DFT results

* In8 S2 Se3 Te3 [No. 6]: PBE+D3(BJ) (remark: doubtful: the gap is so narrow that the bands may be inverted) me* 0.07 m_0
* Ge2SnN4 [Pm]: r2SCAN atomic volume 13.8 Å3/atom
* Au1 Cu1 O2 [No. 166]: AM05 theoretical energy gap 0.00 eV
* α-stannous oxide [No. 129], (001)-plane biaxial strain: -1.6%: LDA DOS within ~0.2 eV of EF 0.059 states/eV per atom
* Mo1 N2 Nb1 [No. 194], [0001] axis strained uniaxially by +2.4%: PBE lattice parameter a 2.874 angstrom, cell parameter along the c axis 11.86 angstrom, crystal density 8.490 g cm⁻³, average nearest-neighbour interatomic distance 2.194 angstrom, smallest first-neighbour distance of molybdenum 2.161 angstrom, longest Mo–X distance (X = first-shell neighbor) 2.161 angstrom
* Hg1 Mg1 Pb3 Te5 [No. 160], [0001] axis strained uniaxially by +2.4%: PET-OMat-S (machine-learned potential) strain energy Es 2.385 meV atom⁻¹, uniaxial stress (tension positive) 1.072 GPa
* MnZnCr3O8 [P63mc]: r2SCAN largest atomic spin magnetic moment 4.170 Bohr magnetons
* As2 In4 P1 Sb1 [No. 25], (001)-plane biaxial strain: +1.2%: PET-OMat-S (machine-learned potential) strain energy Es 1.729 meV atom⁻¹, mean biaxial stress (tension positive) 0.755 GPa
* 2H-SiC [P63mc], +2.4% biaxial strain in the (10-10) plane, other dimensions held: PBEsol theoretical smallest direct gap 3.744 eV; vs experimental value: unstrained SiC (3C, F-43m): smallest direct gap = 6.0 eV (298 K)
* O6 Pb1 Sr2 Ti1 [No. 123]: PBE atomic volume 14.2 Å3/atom
* C5 Si3 Ti2 [No. 160], [1-100] axis strained uniaxially by +1.6%: r2SCAN strain energy Es 3.002 meV atom⁻¹, uniaxial stress (tension positive) 5.350 GPa
* Pb6PAs3 [R-3m]: PBEsol atomic volume 32.2 Å3/atom
* SnGe2C [P3m1]: vdW-DF lowest zone-center optical phonon frequency (negative if imaginary) 39.41 cm-1
* HfSiSe [P4/nmm]: PBE+D3(BJ) atomic volume 17.6 Å3/atom; vs experimental value: volume = 18.27 Å³/atom (diffraction)
* Sb4 Se3 Te3 [No. 31]: PBE+D3(BJ) atomic volume 28.8 Å3/atom
* Al1 N3 Sc1 Y1 [No. 44], (001)-plane biaxial strain: +2.4%: mBJ (remark: doubtful) me* 0.43 m_0
* InVTe2Se2 [P-6m2]: optB88-vdW DOS within ~0.2 eV of EF 0.590 states/eV per atom, spin polarization near the Fermi level -4.42 %, largest atomic spin magnetic moment 1.319 Bohr magnetons
* bcc thorium: PBEsol DOS within ~0.2 eV of EF 1.536 states/eV per atom, mean Fermi velocity ⟨vF⟩ 5.225 10⁵ m/s, energy relative to fcc 136.9 meV atom⁻¹
* Ag1 Gd1 O1 Se1 [No. 109]: SevenNet-l3i5 (machine-learned potential) atomic volume 20.2 Å3/atom
* InGaS2 [P-3m1], -1.5% biaxial strain in the (0001) plane: PBE+D3(BJ) lowest zone-center optical phonon frequency (negative if imaginary) 22.75 cm-1, mean clamped-ion dielectric constant 6.793, mean long-wavelength refractive index 2.606
* Bi1 Sb1 Te3, free-standing 2D crystal: rSCAN ionization potential 5.31 eV
* Ir1 Mo1 [No. 166], (0001) biaxial strain, ε∥ = +4.5%, ε⊥ = 0: PBEsol DOS within ~0.2 eV of EF 0.880 states/eV per atom, mean Fermi velocity ⟨vF⟩ 5.809 10⁵ m/s, strain energy Es 126.8 meV atom⁻¹, mean biaxial stress (tension positive) 27.89 GPa
* Al1 Cl6 Cs2 Cu1 [No. 225]: PBE me* 0.30 m_0
* Au1 Ge1 Mn1 Ni1 [No. 216]: PBEsol crystal density 11.26 g cm⁻³, average nearest-neighbour interatomic distance 2.638 angstrom, lattice parameter a 6.093 angstrom, average Au-site bond length (8 nearest neighbors) 2.638 angstrom
* Al1 Zr3 [No. 223]: r2SCAN incompressibility 101 GPa
* LiNbO3 (LN) [No. 38]: PET-MAD-S 1.6 (machine-learned potential) atomic volume 12.4 Å3/atom; vs experimental value: LiNbO3 (R3c): volume = 10.62 Å³/atom (300 K, diffraction)
* Ge1 Si1 Ti1 Zr1 [No. 25]: WC (remark: doubtful: it includes the strain energy of another functional's geometry) enthalpy of formation -0.58 eV/atom
* As1 Ga2 In1 P2 [No. 156], 6 GPa: PBE theoretical smallest direct gap 0.607 eV
* Sb2 Se2 Te1 [No. 166]: LDA incompressibility 48 GPa
* In2Ca2AsSb [P4mm]: PET-OMAD-S (machine-learned potential) atomic volume 27.9 Å3/atom
* Tl (thallium metal) [No. 194]: PBE C13 22.03 GPa, C33 51.16 GPa, C44 8.22 GPa, Voigt-Reuss-Hill Poisson ratio ν_VRH 0.409, vL (polycrystal) 1.769 km/s, polycrystalline transverse sound velocity 0.694 km/s; vs experimental value: C13 = 28.96 GPa (alpha, hcp, single crystal, 295 K, adiabatic), C33 = 52.8 GPa (single crystal, 300 K, ultrasonic pulse-echo), C44 = 7.2 GPa (α-Tl, hcp), Poisson's ratio = 0.454 (hcp), longitudinal speed of sound = 1630 m/s (hcp), transverse speed of sound = 480 m/s
* Ba8 H2 O1 Sb4 [No. 139]: PBEsol incompressibility 36 GPa